crystal  symmetry  experimental value  theory  atomic volume [Å³ per atom]
trigonal ZnCoS$_2$  P3m1, #156  -  r²SCAN+rVV10  18.7
monoclinic zinc metaphosphate (ZnP$_2$O$_6$)  P2$_1$, #4  ZnP2O6 (C2/c): volume 11.31 Å³/atom (diffraction)  r²SCAN  15.8
trigonal Rb$_2$Ta$_4$O$_{11}$  P$\bar{3}$m1, #164  -  r²SCAN  14.5
monoclinic lead(II) selenite (PbSeO$_3$)  P2$_1$/c, #14  PbSeO3 (P21/m): volume 15.93 Å³/atom (diffraction)  GGA-PBE  17.7
orthorhombic lithium iron dioxide (LiFeO$_2$)  Immm, #71  -  r²SCAN+U  13.4
orthorhombic Ce$_2$Rh$_3$Si$_5$  Ibam, #72  -  GGA-PBE  17.0
LuRh4B4  P42/nmc  LuRh4B4 (Ccce): volume 11.36 Å³/atom (diffraction)  r²SCAN  11.5
Li2Pt3S4  Immm  -  r²SCAN  17.1